First-principles data

| Compound | Space group | measured | Method | Remark | Maximum zone-center phonon frequency (no LO-TO splitting) [cm-1] |
|---|---|---|---|---|---|
| ZnMnO(PO4) | C2/c | - | r2SCAN+U | without LO-TO splitting | 1074 |
| Mn2InCr3Se8 | R-3m | - | r²SCAN | without LO-TO splitting | 274 |
| Ba2GaTe4 | P21/m | - | r2SCAN+rVV10 | has imaginary modes; without LO-TO splitting | 222 |
| rocksalt nickel(II) oxide | - | highest zone-centre phonon 399 cm⁻¹ (at room temperature, by infrared reflectivity, on a single crystal) | r2SCAN+U | without LO-TO splitting | 395 |
| CuPtRhS4 | Imma | - | r²SCAN | without LO-TO splitting | 389 |
| Sr2Cu2ZrS5 | C2/m | - | r²SCAN | without LO-TO splitting | 336 |
| Ca2MnSbO6 | P-1 | - | r2SCAN+U | without LO-TO splitting | 732 |
| Cd3ZnO4 | Cmmm | - | r²SCAN | has imaginary modes; without LO-TO splitting | 502 |
| Cd4TeSe3 | R3m | - | r2SCAN+rVV10 | without LO-TO splitting | 197 |
| Ga3O3(PO4) | R3m | - | r²SCAN | without LO-TO splitting | 1136 |
| Ag3Hf2F14 | P-1 | - | r²SCAN | without LO-TO splitting | 622 |
| InO2H | Pnnm | - | r²SCAN | has imaginary modes; without LO-TO splitting | 1486 |
| NiSn(SO4)2 | C2/m | - | r2SCAN+U | has imaginary modes; without LO-TO splitting | 1246 |
| CaCu2GaF8 | C2/m | - | r²SCAN | has imaginary modes; without LO-TO splitting | 546 |
| Ba2SrI6 | P-62m | - | r2SCAN+rVV10 | without LO-TO splitting | 119 |
| TiSnGeO6 | P-31c | - | r²SCAN | without LO-TO splitting | 762 |